compound, symmetry, system, method, volume [Å³ per atom], observed
monoclinic ordered Zn0.25Cd0.75S, Cm, +1% uniaxial strain along [001], PET-OMat-S (machine-learned potential), 25, -
trigonal YMoSe3, P3m1, +3.6% biaxial strain in the (0001) plane, PBE+D3(BJ), 27, -
rhombohedral In5Cl9, R-3c, -2.4% biaxial strain in the (0001) plane, PET-OMAD-S (machine-learned potential), 26, unstrained In5Cl9 (R-3c): volume = 28.01 Å³/atom (diffraction)
L12 CuNi3, -, at 4 GPa, r2SCAN meta-GGA, 10, -
tetragonal chromium niobate (CrNbO4), I-4m2, -0.5% biaxial strain in the (110) plane, DFT (PBEsol), 12, -
tetragonal copper(II) sulfide (CuS), P42/mmc, +3% biaxial strain in the (001) plane, revPBE, 20, unstrained CuS (P63/mmc): volume = 17.01 Å³/atom (diffraction)
orthorhombic ordered In0.75Ga0.25Te0.5Se0.5, F222, -1% uniaxial strain along [001], PET-MAD-S 1.6 (machine-learned potential), 30, -
ZnO, P63/mmc, -, DFT-LDA, 13, "ZnO (P63mc): volume = 11.90 Å³/atom (293 K, diffraction)"